{"formula": "Ca4 Mg4 S1 Se1 Te6", "sg": "Pm", "xc": "LDA", "computed energy gap [eV]": 1.68}
{"formula": "Ag2 Na1 Rb1 Se2", "sg": "P-3m1", "xc": "LMBJ", "computed energy gap [eV]": 1.32}
{"formula": "Cu3 Sr1", "sg": "R-3m", "xc": "HSE06", "computed energy gap [eV]": 0.00}
{"formula": "monoclinic AlGaO3", "sg": "C2/m", "xc": "DD-r²SCANH", "computed energy gap [eV]": 6.79, "experiment": "AlGaO3 (alloy, R-3c): band gap 6.45 eV (film, XPS energy-loss onset)"}
{"formula": "Mo1 O8 V2", "sg": "Cmm2", "case": "-2.25% axial strain along [010] at fixed cross-section", "xc": "HSE12", "computed energy gap [eV]": 2.68}
{"formula": "Br4 I2 K2 Te1", "sg": "I4/m", "xc": "r²SCAN", "computed energy gap [eV]": 2.00}
{"formula": "Ga1 In1 N6 Sc4", "sg": "P2/m", "xc": "TPSSh", "computed energy gap [eV]": 1.64}
{"formula": "DyRuSi3", "sg": "I4mm", "xc": "PBEsol+SOC", "computed energy gap [eV]": 0.00}
{"formula": "Ca1 O6 Pb1 Ti2", "sg": "Pmm2", "xc": "GGA-PBEsol", "computed energy gap [eV]": 2.37}
{"formula": "monoclinic Lu2O3", "xc": "AM05", "computed energy gap [eV]": 3.89, "experiment": "Lu2O3 (Ia-3): band gap 5.79 eV (optical spectra)"}
{"formula": "Ni6Ga4MgAl", "sg": "I4/mmm", "xc": "BLYP", "computed energy gap [eV]": 0.00}
{"formula": "ordered InTe0.5Se0.5", "sg": "P1", "xc": "LDA", "computed energy gap [eV]": 0.34}
{"formula": "Ag2CdTiSe2Te2", "sg": "Fmm2", "xc": "HSE06", "computed energy gap [eV]": 0.90}
{"formula": "GeBi2SeTe3", "sg": "R3m", "case": "+1.2% biaxial strain in the (11-20) plane", "xc": "HISS", "computed energy gap [eV]": 0.36}
{"formula": "ordered AlP0.875As0.125", "sg": "P3m1", "xc": "HSEsol", "computed energy gap [eV]": 2.27}
{"formula": "WIr2", "sg": "Cmcm", "case": "on the lattice of WNi2", "xc": "HSE06", "computed energy gap [eV]": 0.00}
{"formula": "O3 Sc1 Y1", "sg": "P6_3/mmc", "xc": "HSE06", "computed energy gap [eV]": 4.92, "experiment": "O3 Sc1 Y1 (phase not stated): band gap 5.8 eV (film, co-sputtered on Ge)"}
{"formula": "C1 N1 V1 Zr1", "sg": "I4_1md", "xc": "PBEsol+DMFT", "computed energy gap [eV]": 0.00}
{"formula": "1T-Sc2CCl2", "sg": "P-3m1", "xc": "HSE06+D3(BJ)", "computed energy gap [eV]": 1.61}
{"formula": "Hf2 O7 Ra2 Sr1", "sg": "I4/mmm", "xc": "HSE06", "computed energy gap [eV]": 5.16}
{"formula": "double perovskite LiLa2NbO6", "xc": "mTASK", "computed energy gap [eV]": 4.67}
{"formula": "hexagonal InGaO3", "sg": "P6_3/mmc", "case": "sheared by +2.25% between the [0001] and [11-20] axes", "xc": "HSE12", "computed energy gap [eV]": 3.78, "experiment": "unstrained InGaO3 (β-Ga2O3 type, C2/m): band gap 3.3 eV (approximate)"}
{"formula": "B20 RuGe", "sg": "P213", "case": "-1% uniaxial strain along [111]", "xc": "BEEF-vdW", "remark": "doubtful: the gap is so narrow that the bands may be crossed or inverted", "computed energy gap [eV]": 0.12, "experiment": "unstrained RuGe (B20 cubic, P213): band gap 0.15 eV (ceramic, electrical resistivity)"}
{"formula": "Ag3 Hg2", "sg": "C2/m", "xc": "BEEF-vdW", "computed energy gap [eV]": 0.00}
{"formula": "Ag3 Ga1 In2 S6", "sg": "C2/m", "xc": "GW (G0W0@HSE06)", "computed energy gap [eV]": 2.29}
{"formula": "Al1 Ru1 W1", "sg": "P3_112", "xc": "AM05+SOC", "computed energy gap [eV]": 0.00}
{"formula": "MgCd2Hg2S5", "sg": "Imm2", "xc": "r²SCAN", "computed energy gap [eV]": 0.97}
{"formula": "O4 Pt1 S1", "sg": "I-4", "xc": "HSE06", "computed energy gap [eV]": 3.47}
{"formula": "Ag2 Al1 Sn1", "sg": "P4/mmm", "xc": "r²SCAN", "computed energy gap [eV]": 0.00}
{"formula": "Al2 Te5", "sg": "Cmc2_1", "case": "under biaxial strain of +2% in the (001) plane", "xc": "GLLB-SC", "computed energy gap [eV]": 1.89}
{"formula": "Ga1 In1 Sc2 Sr2", "sg": "Imma", "xc": "HSEsol", "computed energy gap [eV]": 0.17}
{"formula": "Ca1 O2", "sg": "Immm", "case": "ε_biax = -2.25% in the (100) plane, all other strains zero", "xc": "DSH", "computed energy gap [eV]": 6.37}